| crystal | space group | case | method | calculated smallest direct gap [eV] | experiment |
|---|---|---|---|---|---|
| GeBiSbTe₄ | #160 | 2D sheet, 1-layer slab | r2SCAN+rVV10 | 0.729 | bulk GeBiSbTe4 (trigonal, R-3m): band gap 0.2 eV |
| wurtzite ZnS | P63mc | - | HSE06@PBE | 3.478 | band gap 3.91 eV (2H, 2 K, gap at Gamma) |
| GaInS₃ | #161 | - | GLLB-SC | 1.392 | GaInS3 (P61): band gap 2.73 eV (imaging spectroscopic ellipsometry) |
| GaAlN₂ | #29 | (100) surface plane, 5.5 Å thick layer | GGA-PBEsol | 2.400 | - |
| GeSiN₂O | #4 | (100) surface plane, 19.2 Å thick layer | HSE06@PBE | 4.566 | - |
| SnRbCsF₆ | #156 | (112̄0) surface plane, 12.4 Å thick layer | GGA-PBEsol | 5.050 | - |
| MoSeTe | #164 | - | GGA-PBE | 1.218 | - |
| rutile HfO₂ | - | (001) surface plane, 9.6 Å thick layer | HSE06@PBE | 5.558 | bulk HfO2 (monoclinic, P21/c): smallest direct gap 5.61 eV (powder, 300 K, diffuse reflectance) |
| rocksalt RbH | - | (001) surface plane, 11.9 Å thick layer | GGA-PBEsol | 2.917 | bulk RbH (Fm-3m): band gap 4.91 eV (powder, optical transmission) |
| 2H-SnS2 | P-3m1 | sheet, 4 layers | HSE06@PBE | 2.505 | bulk SnS2 (CdI2 type (C6), P-3m1): smallest direct gap 2.88 eV (direct transition, optical absorption) |
| β-PbO | Pbcm | sheet, 2 layers | HSEsol | 3.504 | bulk PbO (P4/nmm): smallest direct gap 2.84 eV (300 K, optical absorption) |
| Sn₂GeSiO₈ | #35 | - | HSE06@PBE | 3.314 | - |
| akimotoite (MgSiO₃) | - | (0001) surface plane, 4.6 Å thick layer | GGA-PBE | 3.362 | bulk MgSiO3 (enstatite, Pbca): band gap 8.8 eV (300 K, normal-incidence specular reflectance) |
| In₂SeS | #160 | - | r2SCAN+D3(BJ) | 0.889 | - |
| Al₂AsSb | #115 | - | HSEsol | 1.788 | - |
| HgSO₄ | #31 | (100) surface plane, 6.6 Å thick layer | r²SCAN | 2.516 | - |
| Cd₂SrAs₂ | #164 | (101̄1) surface plane, 6.8 Å thick layer | HSE06@PBE | 1.384 | - |
| scheelite-type BaWO4 | I41/a | (001) surface, 12.9 Å film | rSCAN | 4.815 | - |
| SnHfS₄ | - | (110)-oriented film, ~8 Å slab cut parallel to the {100} planes of the cubic parent structure | LDA | 0.819 | - |
| Ga₂In₂Se₃Te | #6 | 2D sheet, 2-layer slab | PBEsol+D3(BJ) | 1.015 | - |
| AlNbO4 | Pbcn | (010) surface, 11.3 Å film | r²SCAN | 3.226 | - |
| Si2CGe | Pmn21 | (100) surface, 6.7 Å film | GGA-PBEsol | 0.739 | - |
| corundum-type Ga₂O₃ | - | - | HSE06@PBE | 4.139 | smallest direct gap 5.32 eV (corundum) |
| Rb₂S | - | (111)-oriented film, thickness ≈ 9 Å, K substituted for the outermost Rb | WC | 2.430 | - |
| TiHfO₄ | #113 | (100) surface plane, 9.3 Å thick layer | GGA-PBE | 3.058 | - |
| GeO2 | - | (101) film, about 7 Å thick | LDA | 1.138 | - |
| NaI | - | (110)-oriented film, thickness ≈ 11 Å, Ag substituted for the outermost Na | PBE+D3(BJ) | 1.810 | - |
| ZnCdMgTe₃ | #186 | - | revPBE | 1.167 | - |
| AuBiO₃ | #40 | (010) surface plane, 19.8 Å thick layer | GGA-PBE | 0.907 | - |
| Al2Si2O7 | - | (001) film, about 9 Å thick (on the ordered crystal's own axes), with Sc for the outermost Al | HSE06 | 3.198 | - |
| rocksalt PbTe | - | (001) surface plane, 16.1 Å thick layer | HSE06@PBE | 1.223 | bulk PbTe (rocksalt, Fm-3m): smallest direct gap 0.32 eV (300 K, direct) |
| 2H-WTe₂ | #194 | 2D sheet, 3-layer slab | HSE06@PBE | 1.562 | - |